formula & symmetry & case & method & remark & result & lab value \\
\hline
Al3AsSeS2 & Cm, #8 & - & PET-OMat-S (machine-learned potential) & doubtful: it includes the strain energy of another functional's geometry & formation energy from the elements -0.31 eV atom⁻¹ & - \\
Ga3NP2 & P3m1 & - & r2SCAN & - & average volume per atom 17.2 Å3/atom & - \\
Zr6AuSn & Pm-3, #200 & - & r2SCAN & - & formation energy from the elements -0.41 eV atom⁻¹ & - \\
GaB4As3PSb & P1 & at 3 GPa & r2SCAN0 & - & computed lowest direct band-gap energy E_dir 3.195 eV & - \\
W2RuB2 & P4/mbm, #127 & - & LDA & doubtful: it includes the strain energy of another functional's geometry & formation energy from the elements -0.27 eV atom⁻¹ & - \\
VSn2PtS8 & P2/m, #10 & -1.2% [100] uniaxial strain & rev-vdW-DF2 & - & DOS near EF (about ±0.4 eV) 0.307 states/eV per atom; electron spin polarization in an energy window around EF 55.95 %; largest local spin magnetic moment μ_spin 1.097 μB; strain energy Es 1.028 meV/atom; uniaxial tensile stress (negative in compression) -1.339 GPa & - \\
W2ZrS2Se4 & P3m1, #156 & - & GFN1-xTB (tight binding) & doubtful: it relaxed to a cell whose proportions differ from the given one's by over 8% & computed bandgap 0.10 eV & - \\
InBN2 & R3m, #160 & - & r2SCAN & - & computed bandgap 1.18 eV & - \\
CoNi2 & C2/m & -3% uniaxial strain along [010] & PBEsol & - & a-axis length 7.811 Å; b-axis lattice constant 3.355 Å; lattice parameter c 4.950 Å; mass per unit volume 9.490 g/cm^3; mean nearest-neighbour distance 2.409 Å; distance from nickel to the closest atom in its first coordination shell 2.407 Å & - \\
MoSeTe & Cm & -1% biaxial strain in the (100) plane & rev-vdW-DF2 & - & strain energy Es 2.716 meV/atom; mean biaxial stress (tension positive) -1.826 GPa & - \\
ScNiBi2 & P4/nmm & - & PBEsol+DMFT & - & maximum long-time d-shell magnetic moment in the paramagnetic phase 0.059 μB; maximum equal-time d-shell moment 0.941 μB; QP mass enhancement 1.129 & - \\
Nb3Ta7 & C2/m, #12 & - & PET-MAD-S 1.6 (machine-learned potential) & - & G_Hill 28.02 GPa; aggregate Young's modulus Y (VRH) 78.27 GPa; VRH Poisson's ratio 0.397; vL (polycrystal) 3.405 km/s; polycrystalline transverse sound velocity 1.409 km/s; Debye characteristic temperature from elastic data 180.5 K & Nb0.3Ta0.7 (alloy, Im-3m): Debye temperature = 260 K (calorimetric, low-temperature specific heat) \\
W3Nb3Pt2 & Pmm2, #25 & - & HSE06 & - & Debye characteristic temperature from elastic data 345.9 K & - \\
TlSe-type InGaTe2 & - & +2% [100] uniaxial strain & LDA & - & computed bandgap 0.00 eV & - \\
MgAu2Ga & Fm-3m, #225 & - & WC & - & formation energy from the elements -0.42 eV atom⁻¹ & - \\
Cr3IrN & Pm-3m, #221 & - & vdW-DF-C09 & doubtful: it includes the strain energy of another functional's geometry & formation energy from the elements -0.48 eV atom⁻¹ & - \\
HfRuGe & P-6m2, #187 & - & HSE06 & - & formation energy from the elements -0.69 eV atom⁻¹ & - \\
Zr2OsCo & R-3m, #166 & under biaxial strain of -3% in the (110) plane & HISS & not the ground state & DOS near EF (about ±0.4 eV) 0.367 states/eV per atom; largest local spin magnetic moment μ_spin 1.834 μB & - \\
Mg2Au3Ag4 & C2/m, #12 & - & WC & doubtful: it includes the strain energy of another functional's geometry & formation energy from the elements -0.30 eV atom⁻¹ & - \\
monoclinic AlNbO4 & - & applied [100]–[010] shear of +3% & PBEsol & - & strain energy Es 1.973 meV/atom; σ_shear 1.796 GPa & - \\
Ag2MgC2O6 & R-3, #148 & using the Na2MgC2O6 cell parameters & PBEsol & - & computed lowest direct band-gap energy E_dir 1.632 eV & - \\
C10H7Br2NO3S & P-1, #2 & - & DD-RSH-CAM & - & computed lowest direct band-gap energy E_dir 5.504 eV & - \\
RbVBr3 & P63/mmc, #194 & - & PBEsol0 & - & largest local spin magnetic moment μ_spin 2.667 μB & ordered moment = 1.53 μB (for V, neutron diffraction) \\
Cu2CdSnSe4 & Amm2, #38 & - & PBEsol & - & DOS near EF (about ±0.4 eV) 0.309 states/eV per atom; ΔE relative to the I-42m configuration 42.34 meV/atom & - \\